Computed values

| Crystal | Space group | Case | measured | Functional | Remark | Formation energy [eV/atom] |
|---|---|---|---|---|---|---|
| MnFeCu2Te4 | P-42m | - | - | WC | not the ground state | 0.02 |
| Rb2K2AuBr2Cl | P2/m | - | - | DFT-LDA | - | -1.61 |
| PbMnBr4 | P2/m | ultrathin sheet, 1-layer | - | rVV10 | - | -0.99 |
| Cd2OS | I-42d | - | - | AM05 | doubtful: it includes the strain energy of another functional's geometry | -0.75 |
| Sn6SiO8 | F-43m | - | - | r2SCAN+D3(BJ) | doubtful: it includes the strain energy of another functional's geometry | -1.75 |
| VTaC2 | C2/m | - | - | DFT (PBEsol) | - | -0.58 |
| Ag4ZnIn2 | C2/m | - | - | r2SCAN+SOC | doubtful: it includes the strain energy of another functional's geometry | 0.01 |
| orthorhombic WP | - | - | - | BEEF-vdW | doubtful: it includes the strain energy of another functional's geometry | -0.33 |
| Mg3AgCu2 | P4/mmm | - | - | HSE06 hybrid DFT | doubtful: it includes the strain energy of another functional's geometry | -0.14 |
| Ag2CdGeTeS3 | P1 | - | - | r2SCAN+D3(BJ) | doubtful: it includes the strain energy of another functional's geometry | -0.38 |
| ordered SnTe0.25S1.75 | P3m1 | - | - | SCAN+rVV10 | - | -0.43 |
| Ag3Pd2Sn | C2 | - | - | r2SCAN meta-GGA | - | -0.15 |
| BiSbSeTe2 | Cm | ultrathin sheet, 1-layer | - | r2SCAN+rVV10 | doubtful: it includes the strain energy of another functional's geometry | -0.18 |
| Hf3Au2CuAl3 | P-62m | - | - | r2SCAN+SOC | doubtful: it includes the strain energy of another functional's geometry | -0.59 |
| Cu4AuSn | C2 | - | - | DFT-LDA | - | -0.01 |
| Ti6V2CN3 | Cm | - | - | HSE06 hybrid DFT | - | -1.11 |
| Nb2PdS6 | C2/m | - | - | r2SCAN+SOC | doubtful: it includes the strain energy of another functional's geometry | -0.98 |
| RuRhTe4 | P21/c | - | - | r2SCAN meta-GGA | - | -0.40 |
| Sr2LaTe3 | P-3m1 | - | - | HSE06 hybrid DFT | doubtful: it includes the strain energy of another functional's geometry | -1.88 |
| AgCdInSe3 | Cm | - | - | vdW-DF3-opt2 | doubtful: it includes the strain energy of another functional's geometry | -0.41 |
| ordered Ru2Si0.5Ge0.5 | Pmn2_1 | - | - | PET-OMat-S (machine-learned potential) | - | -0.22 |
| TiHf6Zr2 | Amm2 | - | - | r2SCAN meta-GGA | - | 0.05 |
| monoclinic Ba2TiO4 | - | - | formation enthalpy = -2243 kJ/mol, or -3.321 eV per atom | DFT (PBEsol) | - | -3.09 |
| ordered MgZnSi0.5Ge0.5O4 | Cm | - | - | LAK | doubtful: it includes the strain energy of another functional's geometry | -2.28 |
| FeGeOSe | Pca2_1 | - | - | rVV10 | not the ground state | -0.59 |
| HfTa2MoC4 | I-4m2 | - | - | r2SCAN+rVV10+SOC | - | -0.65 |
| BeZn3Se4 | R3m | - | - | r2SCAN meta-GGA | - | -0.84 |
| Hf2ZrO | Pnna | - | - | DFT (PBEsol) | - | -1.42 |
| MgZnAl | P-62m | - | - | r2SCAN meta-GGA | - | -0.07 |
| ordered Hf0.5Zr2.5In2 | P4/mmm | - | - | DFT (PBEsol) | - | -0.32 |
| Sr3Cd2P4 | C2/m | - | - | DFT-LDA | doubtful: it includes the strain energy of another functional's geometry | -0.89 |
| NbVMo2B4 | Amm2 | - | - | r2SCAN+SOC | doubtful: it includes the strain energy of another functional's geometry | -0.70 |